Calculated properties

formula & symmetry & case & theory & remark & result & measured \\
\hline
Rh$_{8}$Au & I4/mmm, #139 & - & LDA & - & average DOS within approximately ±0.2 eV of the Fermi level 1.610 states/eV per atom & - \\
LaInMgTeSe$_{2}$ & Pm, #6 & - & r2SCAN & - & calculated minimum direct energy gap 1.940 eV & - \\
HgBr$_{2}$ & Cmc2$_{1}$, #36 & - & GW (G0W0@PBE) & - & calculated minimum direct energy gap 3.693 eV & band gap 3.3 eV \\
Mn$_{4}$Ru$_{8}$SbAs$_{3}$ & Pm$\bar{3}$m, #221 & -2.25% strain applied along the [001] axis & AM05 & - & calculated electronic band gap 0.00 eV & - \\
Li$_{2}$O$_{8}$IBr & I$\bar{4}$m2, #119 & - & r2SCAN & - & mean atomic volume 13.4 Å3/atom & - \\
Ba$_{2}$Pt$_{4}$CuGe$_{3}$ & P$\bar{4}$m2, #115 & at the lattice parameters of Ba$_{2}$Au$_{4}$CuGe$_{3}$ & WC & - & calculated electronic band gap 0.00 eV & - \\
VFeCoNi & Pmmm & - & r2SCAN & doubtful; without LO-TO splitting & highest-frequency Γ mode without LO–TO splitting 287 cm⁻¹ & - \\
MnPd$_{2}$PtNi$_{4}$ & P4/mmm, #123 & - & PBEsol & - & density 11.66 g cm⁻³; mean nearest-neighbour distance 2.577 angstrom; unit cell dimension a 3.719 angstrom; cell length c 7.185 angstrom; mean bond length between the Pd site and its 12 nearest neighbours 2.600 angstrom & - \\
Ru$_6$PtCoSi$_8$ & Pm, No. 6 & - & PBEsol & - & density 8.513 g cm⁻³; mean nearest-neighbour distance 2.393 angstrom; unit cell dimension a 6.295 angstrom; cell parameter along the b axis 2.973 angstrom; cell length c 11.31 angstrom; ∠(a, c) of the conventional cell 90.17 degrees & - \\
TiRu2MoN4 & P-3m1 & on the lattice of CrRu2MoN4 & TASK & - & average DOS within approximately ±0.2 eV of the Fermi level 0.708 states/eV per atom & - \\
Y$_{2}$PdMn$_{3}$Ga$_{4}$ & P$\bar{4}$m2, #115 & - & HSE12s & - & mean atomic volume 19.7 Å3/atom & - \\
Mg$_{6}$Pd$_{2}$AlGa & Pmm2, #25 & -0.5% strain applied along the [010] axis & HSE06 & - & mean atomic volume 19.2 Å3/atom & - \\